According to r2SCAN meta-GGA, Hg2RhTaO6 [R-3, #148] has a volume of 11.9 A^3/atom.

According to r2SCAN+U, HgGa2CrCl8 [P-4, #81] has a formation energy from the elements of -1.16 eV per atom.

At the r2SCAN meta-GGA level, TlRu(SO4)2 [R-3, #148] shows a theoretical minimum direct band gap of 1.03 eV.

At the HSE06 hybrid DFT level, CsTlF3 [Fm-3m, #225] shows a theoretical energy band gap of 3.33 eV.

According to r2SCAN meta-GGA, K2ZnMnF6 [Fm-3m, #225] has a shear modulus of elasticity of 35 GPa and an E-modulus of 91 GPa.

At the r2SCAN meta-GGA level, KCuF5 [P4/nmm, #129] shows a density of 2.70 g/cc, a decomposition energy (negative if stable) of 93 meV/atom and a cohesive energy per atom of 3.11 eV per atom.

According to r2SCAN+rVV10, (H3O)4K3Na(SO4)4 [Pc, #7] has a density of 2.21 g/cc, a decomposition energy (negative if stable) of 35 meV/atom and a cohesive energy per atom of 4.00 eV per atom.

According to r2SCAN+D4, C2H4O3Se [P-1, #2] has a volume of 10.2 A^3/atom.

According to r2SCAN meta-GGA, Co2FeAl [I4/mmm, #139] has a largest atomic magnetic moment of 2.94 μ_B, a net magnetization of 1.28 T, an abs(P(EF)) of 97 % and a min(E_non-FM) − EFM of 181 meV per magnetic atom. In experiments on Co2FeAl (Fm-3m), the saturation magnetisation is 1.23 T (bulk). In experiments on CoFe0.5Al0.5 (Pm-3m), the ordered moment is 2.68 μB (film, 10 nm, for Fe, 300 K, XMCD sum rules).

At the r2SCAN meta-GGA level, Cs3Mn4Fe2Sb6 [C2/m, #12] shows a formation energy from the elements of -0.34 eV per atom.

At the HSE06 hybrid DFT level, K2YBiSe4 [P2/m, #10] shows a theoretical minimum direct band gap of 2.58 eV.

At the DFT (PBE) level, LaAuAl [Imm2, #44] (compare: elements) shows an equilibrium volume V0 (GGA-PBE) of 23.82 A^3/atom and a PBE formation energy of -0.762 eV per atom.

According to r2SCAN+rVV10, UTiO5 [P21, #4] has a formation energy from the elements of -3.19 eV per atom.

According to HSE06 hybrid DFT, YbCuTeF [P4/nmm, #129] has a theoretical minimum direct band gap of 2.42 eV.

At the r2SCAN+rVV10 level, CoTiO2(OH)3 [P1, #1] (no spin) shows a theoretical minimum direct band gap of 1.99 eV.

According to DFT (PBE), Mg2Ni3Si Laves phase has a density of 5.25 g/cc, a decomposition energy (negative if stable) of -36 meV/atom, a cohesive energy per atom of 4.11 eV per atom and a density of states at the Fermi energy of 0.38 per eV per atom.